When HfGeSiSe6 (P2) is calculated with HSE06@PBE, the computed minimum direct band gap is 1.506 eV.
When the rubidium platinum carbide Rb2PtC2 (P-3m1, #164) is calculated with GGA-PBE, the theoretical density is 4.764 g/cm3, the nearest-neighbor distance averaged over all atoms is 2.189 Å, the unit cell dimension a is 5.479 Å, the cell length c is 5.228 Å and the Rb-site bond length averaged over the 3 nearest neighbours is 3.209 Å. In experiments on it, a = 5.369, c = 5.224 Å (diffraction).
We ran revPBE on SnGeSi4 (P3m1) (+1.5% uniaxial strain along [1-100]) (remark: doubtful: the gap is so narrow that the bands may be crossed or inverted) and found that its computed minimum direct band gap is 0.146 eV.
We ran PBE+D3(BJ) on Mo2WS4Se2 (Cm, #8) (uniaxially strained by +1.5% along [010]) and found that its volume is 18.3 Å³/atom.
When SnZrSSe3 (P3m1, #156) (+2.4% biaxial (0001) strain at constant perpendicular cell length) is calculated with r2SCAN+rVV10, the m_h* (harmonic average over directions) is 0.742 m0, the strain energy E_s is 13.20 meV atom⁻¹ and the mean biaxial stress (tension positive) is 3.295 GPa.
We ran revPBE+SOC on the chromium niobium sulfide CrNbS4 (P-6m2, #187) (external pressure of 8 GPa) (remark: doubtful) and found that its near-Fermi-level density of states (DOS, window half-width ≈ 0.2 eV) is 0.439 states/eV per atom.
When HfMoO5 (Pmn21) (+2.4% uniaxial strain along [010]) is calculated with HSE06@PBE, the computed minimum direct band gap is 2.356 eV.
When CrNbN2 (P4/mmm) (spins alternating (110) planes) is calculated with GGA-PBEsol, the highest spin magnetic moment among all atomic sites is 2.424 μ_B and the energy referenced to the state obtained from a ferromagnetic (FM) initial guess is -15.05 meV per Cr atom.
When K2PtC2 (P-3m1) (+5.4% shear strain between [11-20] and [1-100]) is calculated with SCAN (remark: doubtful), the m_h* (harmonic average over directions) is 0.415 m0.
We ran GGA-PBEsol on the barium aluminum zirconium oxide BaAl2ZrO6 (R32, #155) (external pressure of 3 GPa) and found that its volume is 10.7 Å³/atom.
We ran GGA-PBE on YGa3N4 (R-3m) and found that its theoretical density is 6.666 g/cm3, its nearest-neighbor distance averaged over all atoms is 2.205 Å, its unit cell dimension a is 3.171 Å, its cell length c is 60.78 Å and its Ga-site bond length averaged over the 6 nearest neighbours is 2.193 Å.
We ran PET-OMat-S (machine-learned potential) on huntite-type Fe3LaB4O12 ((0001) biaxial strain, ε = +1.5%) (remark: not the ground state) and found that its strain energy E_s is 5.093 meV atom⁻¹ and its mean biaxial stress (tension positive) is 5.095 GPa.
When Nb6InPb (Pm-3) (+3% biaxial strain in the (001) plane) is calculated with GGA-PBEsol, the near-Fermi-level density of states (DOS, window half-width ≈ 0.2 eV) is 1.339 states/eV per atom, the strain energy E_s is 22.12 meV atom⁻¹ and the mean biaxial stress (tension positive) is 7.028 GPa.
We ran GGA-PBE on HfPt (Pm-3m) (on the lattice of HfRu) and found that its near-Fermi-level density of states (DOS, window half-width ≈ 0.2 eV) is 0.777 states/eV per atom, its average electron speed at the Fermi level is 6.377 10⁵ m/s, its G_VRH is 38.61 GPa, its Hill Young's modulus E_H is 110.3 GPa, its c11 is 276.7 GPa and its c12 is 245.2 GPa.
When CoPdCu intermetallic (P-3m1, #164) ((0001) biaxial strain, ε = -0.75%) is calculated with GGA-PBEsol, the near-Fermi-level density of states (DOS, window half-width ≈ 0.2 eV) is 0.913 states/eV per atom, the spin polarization near the Fermi level is -60.59 %, the highest spin magnetic moment among all atomic sites is 1.838 μ_B and the strain energy E_s is 2.052 meV atom⁻¹.
When GeSi2 (P3m1) is calculated with DFT-LDA, the computed minimum direct band gap is 1.340 eV.
We ran GGA-PBEsol on Mo4Cr4CN7 (P3m1) (remark: doubtful) and found that its near-Fermi-level density of states (DOS, window half-width ≈ 0.4 eV) is 0.568 states/eV per atom.
We ran GGA-PBEsol on the vanadium cobalt nickel silicide VCo2NiSi2 (Pmc21, #26) and found that its near-Fermi-level density of states (DOS, window half-width ≈ 0.4 eV) is 0.960 states/eV per atom, its spin polarization near the Fermi level is 14.41 % and its highest spin magnetic moment among all atomic sites is 0.741 μ_B.
We ran SevenNet-l3i5 (machine-learned potential) on ordered PbHf0.5Ti0.5O3 (Pmm2, #25) (uniaxially strained by -2% along [010]) and found that its volume is 14.0 Å³/atom.
We ran GGA-PBEsol on rutile MnF2 and found that its unit cell dimension a is 4.878 Å, its cell length c is 3.293 Å, its theoretical density is 3.938 g/cm3 and its nearest-neighbor distance averaged over all atoms is 2.093 Å. In the lab, MnF2 (P42/mnm) shows a = 4.873, c = 3.31 Å (tetragonal, distorted rutile) and a density of 3.891 g/cm³ (298 K).
We ran r2SCAN+D3(BJ) on ordered SnSSe0.5Te0.5 (P3m1, #156) and found that its near-Fermi-level density of states (DOS, window half-width ≈ 0.2 eV) is 0.215 states/eV per atom.
When BaCaSn2O6 (P4/mmm) (-0.8% biaxial strain in the (001) plane) is calculated with DFT-LDA, the volume is 13.0 Å³/atom.
When ordered Sn0.5Ge0.5Pb2 (P3m1, #156) (external pressure of 1.5 GPa) is calculated with GGA-PBE, the near-Fermi-level density of states (DOS, window half-width ≈ 0.2 eV) is 0.201 states/eV per atom.
We ran GGA-PBEsol on In3AlP4 (Pmm2) (on the lattice of In3AlAs4) and found that its nearest-neighbor distance averaged over all atoms is 2.541 Å and its P-site bond length averaged over the 4 nearest neighbours is 2.592 Å.